Computed values

NbSnS₃Se (Ima2)
functional: PBEsol+DMFT
largest lasting moment of a d shell in the paramagnet: 0.201 μB
largest instantaneous moment of a d shell: 1.670 μB
mass enhancement of the quasiparticles: 1.119

magnesium mercury beryllium sulfide MgHgBeS₃ (P3m1), (112̄0) slab, film thickness 7.7 Å
functional: PBEsol+D3
electron affinity: 3.91 eV

Sc6Al2N (Fm-3m), Ga substituting for Al, 1 in 8
functional: r2SCAN
lattice constant a: 8.855 Å
mean distance from the doped site to its 12 nearest neighbours: 3.125 Å
change in volume per atom: -0.366 %

RuPt₂ intermetallic (I4/mmm), neutral Ru vacancy, 27-atom cell, Ru-rich growth conditions
functional: HSE06
remark: doubtful: it includes the strain energy of another functional's geometry
formation energy: 0.77 eV

CaY₄Pt₅ intermetallic, thin (101)-oriented layer, ~10 Å thick ({510} of the parent cubic lattice), outermost Pt replaced by Au
functional: N12
density of states within about 0.2 eV of the Fermi level: 0.566 states/eV per atom

antifluorite dilithium oxide, Mn dopant on a Li site, sublattice concentration 1/32
functional: HSE06
remark: doubtful: the moment doesn't fit the electron count, so bands are partly filled on this k-mesh
calculated widest gap near the Fermi level: 5.125 eV
calculated gap between filled and empty levels: 0.000 eV
net spin moment of the cell: 5.25 μB
largest spin moment on one atom: 4.401 μB
measured: undoped Li2O (Fm-3m): band gap = 8.0 eV

InAuNiSn intermetallic (C2/m), (010) slab, film thickness 8.3 Å
functional: vdW-DF-cx
remark: doubtful: it includes the strain energy of another functional's geometry
surface energy: 1.28 J/m²

Sc₃Se₂S (Immm), (001) slab, film thickness 17.1 Å
functional: r²SCAN+SOC
surface energy: 0.75 J/m²